First-principles data

According to MACE-MPA-0 (machine-learned potential), CaLa2NbO6 [P21/c] (remark: without LO-TO splitting) has an ω$_{max}$(Γ) of 562 cm⁻¹. According to PBE+U, AgBiMn$_2$O$_6$ [Cmmm] has a lattice constant a of 7.462 Å, a b of 7.780 Å and a lattice parameter c of 3.933 Å. According to SevenNet-l3i5 (machine-learned potential), aluminum niobate (AlNbO$_4$) [P2/c] has a volume per atom of 10 Å³/atom. At the rev-vdW-DF2 level, α-lead(II) oxide shows a compression modulus of 28 GPa. Experimentally, it has a bulk modulus of 23.1 GPa (powder, high-pressure X-ray diffraction). At the SevenNet-0 (machine-learned potential) level, EuAg3Hg2 [Cmmm] (remark: without LO-TO splitting) shows an ω$_{max}$(Γ) of 141 cm⁻¹. According to PBE+U, BCaFeO$_4$ [Ccc2] has a lattice constant a of 8.511 Å, a b of 15.64 Å and a lattice parameter c of 5.935 Å. According to MACE-MPA-0 (machine-learned potential), SeSn$_2$Te [Cm] (+1.5% uniaxial strain along [001]) has a strain energy of -0.352 meV atom⁻¹ and an axial stress under uniaxial loading (tensile positive) of -0.030 GPa. According to DFT-LDA, tungstenite (tungsten disulfide) [P6$_3$/mmc] (-2.25% uniaxial strain along [11-20]) (remark: without LO-TO splitting) has an ω$_{max}$(Γ) of 445 cm⁻¹. When WS2 (P63/mmc) is measured, the highest zone-centre phonon is 438 cm⁻¹ (at 300 K, by infrared reflectance, on a pressed pellet). According to PBE+D3(BJ), AgAlClN [R3m] has a lattice constant a of 3.804 Å, a lattice parameter c of 18.55 Å, a ρ$_{calc}$ of 3.950 g/cm3 and an average nearest-neighbor distance of 2.065 Å. At the PET-OMat-S (machine-learned potential) level, NbO$_{10}$TaV$_2$ [Pm] shows a volume per atom of 17 Å³/atom. According to r²SCAN, Ca$_3$CoO$_9$Re$_2$ [Cmcm] has a net magnetic moment μ of 0.2 μB per atom. According to PET-OMat-S (machine-learned potential), rutile titanium dioxide (+2.4% biaxial strain in the (110) plane) has a volume per atom of 11 Å³/atom. In experiments on unstrained TiO2 (P42/mnm), the volume is 10.39 Å³/atom (300 K, diffraction). According to SevenNet-0 (machine-learned potential), TiRuO4 [P-421m] (+0.5% uniaxial strain along [001]) has a strain energy of 0.158 meV atom⁻¹ and an axial stress under uniaxial loading (tensile positive) of 0.892 GPa. According to PET-OMAD-S (machine-learned potential), Nb3Rh [Pm-3n] (+1.6% biaxial strain in the (001) plane) has a strain energy of 9.047 meV atom⁻¹ and a mean in-plane stress σ$_∥$ (positive = tensile) of 5.284 GPa. At the PW91 level, fcc cobalt shows a mean density of states in a window of roughly ±0.2 eV centred on E$_F$ of 1.190 states/eV per atom, an average Fermi velocity of 3.691 10⁵ m/s, a spin polarization near E$_F$ of -73.75 % and a largest single-site spin moment (m$_{max}$) of 1.715 μB. In the lab, Co (cubic close-packed (fcc), nanocrystalline, Fm-3m) shows an ordered moment of 1.8 μB (film, 21.6 nm, for Co, 300 K, SQUID magnetometry). At the PET-OMat-S (machine-learned potential) level, AlAsInP [R3m] shows a volume per atom of 25 Å³/atom. At the DFT-LDA level, GaN$_2$Sc [C2/m] (+3% biaxial strain in the (001) plane) shows a volume per atom of 11 Å³/atom. At the PET-OMat-S (machine-learned potential) level, I$_6$Rb$_2$W [Fm$\bar{3}$m] shows a compression modulus of 8 GPa. At the GGA-PBEsol level, Ag$_2$TaW [Imm2] (at 6 GPa) shows a longest Ag bond length in the first coordination shell of 3.316 Å and a volume change of -3.309 %. At the HSE06@PBE level, HgSSeZn [R3m] (+1.5% biaxial strain in the (0001) plane) shows a computed smallest direct gap of 1.175 eV. According to PBE+D3(BJ), Bi2Sb2Se3Te3 [R3m] (+2% biaxial strain in the (0001) plane) has a perpendicular strain ε$_⊥$ along the (0001) normal of -2.213 %. At the r²SCAN level, CuAu-I-type AsGa$_2$Sb (-2.4% biaxial strain in the (001) plane) shows a volume per atom of 25 Å³/atom. According to GW (G₀W₀@PBE), BN [P-6m2] (-2.4% biaxial strain in the (0001) plane, other dimensions held) has a computed bandgap of 6.1 eV. In the lab, unstrained BN (P-6m2) shows an optical gap of 6.04 eV (deep-UV cryogenic micro-photoluminescence of the exciton). At the r²SCAN level, NbP$_3$TaW [P3m1] shows a mean density of states in a window of roughly ±0.2 eV centred on E$_F$ of 0.340 states/eV per atom. According to GGA-PBEsol, PtCo3Si4 [Amm2] (+1% biaxial strain in the (010) plane) has a volume per atom of 12 Å³/atom. At the rSCAN level, a 2D form of copper(II) fluoride (CuF$_2$) (on the lattice of AgF2) shows a net magnetic moment μ of 0.3 μB per atom. According to PBE+D3(BJ), BrPSi [Ima2] has a volume per atom of 26 Å³/atom. According to SevenNet-l3i5 (machine-learned potential), Al$_3$As$_2$Sb [P3m1] (remark: without LO-TO splitting) has an ω$_{max}$(Γ) of 348 cm⁻¹. At the rev-vdW-DF2 level, CoLa$_2$Ni [R3m] shows a volume per atom of 25 Å³/atom. At the DFT-LDA level, BiPN2Cl4 [Cm] (remark: doubtful) shows an electron effective mass m* of 1.55 mₑ. At the MACE-MPA-0 (machine-learned potential) level, AlAs$_2$Ga$_3$Sb$_2$ [R3m] shows a softest optical mode frequency at q = 0 (negative if unstable) of 40.75 cm⁻¹. According to GGA-PBE, Ge$_4$Si$_3$Sn [Pmm2] (-4.5% biaxial strain in the (001) plane) has a computed bandgap of 0.0 eV.